crystal & symmetry & expt. & theory & remark & result \\
\hline
orthorhombic iridium platinum germanide (IrPtGe2) & Pmn21 & - & SevenNet-0 (machine-learned potential) & - & shear modulus (Hill average) 27.48 GPa; Young's modulus (Hill average) 77.39 GPa; Poisson's ratio (Hill average) 0.408; longitudinal speed of sound in a polycrystal 3.616 km/s; transverse speed of sound in a polycrystal 1.425 km/s; elastic Debye temperature 189.5 K \\
monoclinic Pd2CdHg3Al2 intermetallic & Pm & - & MACE-MPA-0 (machine-learned potential) & - & shear modulus (Hill average) 12.30 GPa; Young's modulus (Hill average) 34.06 GPa; highest zone-centre vibration of the computed cell 268.2 cm⁻¹; energy of mixing from PdCd2Al and PdHg2Al in the Pm structure -6.648 meV/atom; Poisson's ratio (Hill average) 0.385; longitudinal speed of sound in a polycrystal 2.535 km/s \\
orthorhombic MnFeNi intermetallic & Pmmm & MnFeNi (alloy, Fm-3m): shear modulus = 76.1 GPa (293 K) & MACE-MPA-0 (machine-learned potential) & - & shear modulus (Hill average) 93.55 GPa; Young's modulus (Hill average) 225.6 GPa; Poisson's ratio (Hill average) 0.206; longitudinal speed of sound in a polycrystal 5.525 km/s; transverse speed of sound in a polycrystal 3.363 km/s; elastic Debye temperature 492.3 K \\
tetragonal NiAgCu2 intermetallic & P4mm & - & EAM (force field) & doubtful: it relaxed to a cell whose proportions differ from the given one's by over 8% & shear modulus (Hill average) 29.16 GPa; Young's modulus (Hill average) 80.56 GPa; elastic constant C11 150.2 GPa; elastic constant C12 71.74 GPa; elastic constant C13 111.9 GPa; elastic constant C33 143.1 GPa \\
monoclinic scandium gallium aluminum nitride (ScGa2Al3N6) & Cm & - & PET-MAD-S 1.6 (machine-learned potential) & - & shear modulus (Hill average) 99.36 GPa; Young's modulus (Hill average) 253.3 GPa; highest zone-centre vibration of the computed cell 721.9 cm⁻¹; energy of mixing from GaAlN2 and ScAlN2 in the R3m structure 8.862 meV/atom; Poisson's ratio (Hill average) 0.275; longitudinal speed of sound in a polycrystal 8.678 km/s \\
monoclinic MgSiO3 (magnesium metasilicate) & C2/m & MgSiO3 (Pnma): shear modulus = 177 GPa (Brillouin scattering); MgSiO3 (orthorhombic): Poisson's ratio = 0.216 (single crystal, 298 K, Hill average from single-crystal elastic constants, Brillouin scattering); MgSiO3 (perovskite, Pnma): longitudinal speed of sound = 10.94 km/s (298 K), transverse speed of sound = 6.69 km/s (298 K); MgSiO3 (phase not stated): Young's modulus = 90 GPa (ceramic) & rigid-ion Morse (force field) & - & shear modulus (Hill average) 81.20 GPa; Young's modulus (Hill average) 205.2 GPa; highest zone-centre vibration of the computed cell 924.2 cm⁻¹; Poisson's ratio (Hill average) 0.264; longitudinal speed of sound in a polycrystal 8.778 km/s; transverse speed of sound in a polycrystal 4.973 km/s \\
monoclinic ordered MgS0.75Te0.25 & Pm & - & PBEsol & - & shear modulus (Hill average) 15.42 GPa; Young's modulus (Hill average) 41.93 GPa; highest zone-centre vibration of the computed cell 367.3 cm⁻¹; Poisson's ratio (Hill average) 0.359; longitudinal speed of sound in a polycrystal 5.116 km/s; transverse speed of sound in a polycrystal 2.397 km/s \\
SnHfGeSiO8 & Pm & - & MACE-MPA-0+D3(BJ) (machine-learned potential) & - & shear modulus (Hill average) 114.2 GPa; Young's modulus (Hill average) 291.0 GPa; highest zone-centre vibration of the computed cell 829.2 cm⁻¹; Poisson's ratio (Hill average) 0.274; longitudinal speed of sound in a polycrystal 7.282 km/s; transverse speed of sound in a polycrystal 4.065 km/s \\
monoclinic In3Sb3SeTe4S4 & Cm & - & MACE-MPA-0+D3(BJ) (machine-learned potential) & - & shear modulus (Hill average) 11.56 GPa; Young's modulus (Hill average) 30.92 GPa; highest zone-centre vibration of the computed cell 246.5 cm⁻¹; energy of mixing from In3Sb3SeTe8 and In3Sb3SeS8 in the Cm structure 21.69 meV/atom; Poisson's ratio (Hill average) 0.337; longitudinal speed of sound in a polycrystal 2.838 km/s \\
monoclinic Ti6CN5 & C2/m & - & SevenNet-0 (machine-learned potential) & - & shear modulus (Hill average) 152.8 GPa; Young's modulus (Hill average) 388.0 GPa; Poisson's ratio (Hill average) 0.270; longitudinal speed of sound in a polycrystal 9.589 km/s; transverse speed of sound in a polycrystal 5.382 km/s; elastic Debye temperature 836.4 K \\
Co3Ni2Si10 & R-3m & - & PET-OMat-S (machine-learned potential) & - & shear modulus (Hill average) 57.60 GPa; Young's modulus (Hill average) 154.1 GPa; elastic constant C11 243.1 GPa; elastic constant C12 120.8 GPa; elastic constant C13 111.3 GPa; elastic constant C33 248.4 GPa \\
monoclinic ordered Pt3Si0.5Ge1.5 & C2/m & - & PET-OMat-S (machine-learned potential) & - & shear modulus (Hill average) 54.29 GPa; Young's modulus (Hill average) 147.3 GPa; highest zone-centre vibration of the computed cell 258.8 cm⁻¹; energy of mixing from Pt3Ge2 and Pt3Si2 in the Cmcm structure 11.70 meV/atom; Poisson's ratio (Hill average) 0.357; longitudinal speed of sound in a polycrystal 4.101 km/s \\
monoclinic MgTiO3 (magnesium titanate) & C2/m & - & MACE-MPA-0 (machine-learned potential) & - & shear modulus (Hill average) 63.51 GPa; Young's modulus (Hill average) 166.8 GPa; highest zone-centre vibration of the computed cell 829.6 cm⁻¹ \\
trigonal barium strontium titanium oxide (Ba2SrTi3O9) & P3m1 & - & MACE-MPA-0 (machine-learned potential) & - & shear modulus (Hill average) 54.05 GPa; Young's modulus (Hill average) 139.7 GPa; highest zone-centre vibration of the computed cell 782.4 cm⁻¹; energy of mixing from BaTiO3 and SrTiO3 in the R3m structure 5.721 meV/atom; Poisson's ratio (Hill average) 0.292; longitudinal speed of sound in a polycrystal 5.788 km/s \\
metacinnabar (mercury sulfide) & - & C11 = 81.3 GPa (β, 300 K), C12 = 62.2 GPa (β, 300 K), C44 = 26.4 GPa (cubic) & PBEsol+D3(BJ) & - & shear modulus (Hill average) 14.06 GPa; Young's modulus (Hill average) 39.39 GPa; elastic constant C11 75.35 GPa; elastic constant C12 61.15 GPa; elastic constant C44 22.17 GPa; Poisson's ratio (Hill average) 0.400 \\
cubic sodium silver lithium sulfide (NaAg3Li4S4) & P-43m & - & PET-OMAD-S (machine-learned potential) & - & shear modulus (Hill average) 16.95 GPa; Young's modulus (Hill average) 45.80 GPa; highest zone-centre vibration of the computed cell 330.6 cm⁻¹; energy of mixing from NaLiS and AgLiS in the F-43m structure 3.965 meV/atom; Poisson's ratio (Hill average) 0.351; longitudinal speed of sound in a polycrystal 4.324 km/s \\